- BaAu2 (P6/mmm), neutral Ba vacancy, 36-atom cell: DFT-LDA density of states within about 0.4 eV of the Fermi level 0.280 states/eV per atom
- Sr3In (Fm-3m): GGA-PBE formation energy -0.14 eV/atom
- hexagonal La2Zn6Sn3 intermetallic (No. 189): vdW-DF2 formation energy -0.26 eV/atom
- SrZn5 (P6/mmm): PET-OMAD-S (machine-learned potential) volume 17.8 Å³/atom [measured: SrZn5 (Pnma): volume 19.59 Å³/atom (diffraction)]
- SiCO4, (010) film, about 8 Å thick (on the ordered crystal's own axes): GGA-PBE electron affinity 2.94 eV
- monoclinic magnesium copper chloride Mg3CuCl8 (No. 10), sheet, 1 layer: PBE+D3(BJ) cleavage energy 0.21 J/m2
- Na2PtH4 (I4/mmm): DFT-LDA formation energy -0.45 eV/atom
- cubic TiNbRu2 intermetallic (No. 225), (110)-oriented surface, 8.7 Å film: WC (remark: doubtful: it includes the strain energy of another functional's geometry) surface energy 2.36 J/m2
- HfPtBi (I4mm), neutral Hf-on-Bi antisite, 27-atom cell: GGA-PBE mean outward shift of the defect site's first shell of neighbours -0.090 Å, largest shift of a host atom 0.204 Å
- rhombohedral ordered In0.6Al0.4P0.6As0.4(11-20) (No. 160), 8.3 Å film: GGA-PBE ionization potential 5.28 eV
- cubic potassium palladium chloride K2PdCl6 (No. 225), S substitutional on Cl (S_Cl), 4.17% S: GGA-PBE net spin moment of the cell 1 μB, largest spin moment on one atom 0.514 μB
- PbBr2 (R-3m), sheet, 2 layers: HSE06@PBE calculated band gap 3.51 eV [measured: bulk PbBr2 (Pnma): band gap 4.23 eV (from exciton spectrum)]
- trigonal HfSnS2Se2 (No. 156), Fe substitutional on Sn (Fe_Sn), 1 in 4: DFT-LDA (remark: doubtful) net spin moment of the cell 2 μB
- monoclinic ordered Sn0.5Ge0.25Si0.25O2 (No. 5), neutral vacant O site (Va_O) (next to 1 Ge), 24-atom cell, from the pure elements: r²SCAN formation energy 3.81 eV
- tetragonal CaBiS2F (No. 129), sheet, 1 layer: PBE+D3 electron effective mass 0.10 m_e
- Cd3ZnTe2S2 (Cmm2): PBEsol+U volume 27.8 Å³/atom